HSE06 run on Mg3HgTe4 (space group P-43m), +1.5% uniaxial strain along [001] finished: volume = 34.2 Å³/atom
PBEsol run on CsYTl₂I₆ (space group R3) finished: volume = 47.5 Å³/atom
rVV10 run on La₄Se₃SAt₄ (space group Cm) finished: volume = 38.6 Å³/atom
TM run on RbInF₂Cl₂ (space group P4/mmm) finished: volume = 24.2 Å³/atom
r²SCAN run on Zn₂ZrO₄ (space group Pbam) finished: volume = 11.8 Å³/atom
r²SCAN run on CsRbK₂I₄ (space group P2/m) finished: volume = 49.6 Å³/atom
HSE12 run on Sc₃AlO (space group P6₃/mmc) finished: volume = 17.0 Å³/atom
GFN1-xTB (tight binding) run on Sn₂GeSi (space group P3m1) finished: volume = 28.0 Å³/atom
N12 run on Na2O (space group P42/mnm) finished: volume = 16.3 Å³/atom; vs lab value: Na2O (Fm-3m): volume 14.25 Å³/atom (diffraction)
r²SCAN run on rhombohedral BaTiO₃ (space group R3m), +2% isotropic strain within the (101̄0) plane finished: volume = 13.4 Å³/atom; vs lab value: unstrained BaTiO3 (R3m): volume 12.84 Å³/atom (diffraction)
r²SCAN run on Ba₂SeH₂ (space group P3̄m1), at 8 GPa finished: volume = 23.0 Å³/atom
PBEsol run on NiAs-type MgS finished: volume = 17.5 Å³/atom; vs lab value: MgS (Fm-3m): volume 17.61 Å³/atom (diffraction)
PBEsol run on NaAgS (space group F4̄3m) finished: volume = 19.9 Å³/atom
PET-OMat-S (machine-learned potential) run on CsRbLi₂Cl₄ (space group Amm2) finished: volume = 29.2 Å³/atom
SevenNet-0 (machine-learned potential) run on ZrGe (space group P6₃/mmc) (remark: doubtful: it relaxed to a cell whose proportions differ from the given one's by over 8%) finished: volume = 20.9 Å³/atom
PBEsol run on SrSbBiO₆ (space group P312), uniaxially strained by -3% along [112̄0] finished: volume = 15.1 Å³/atom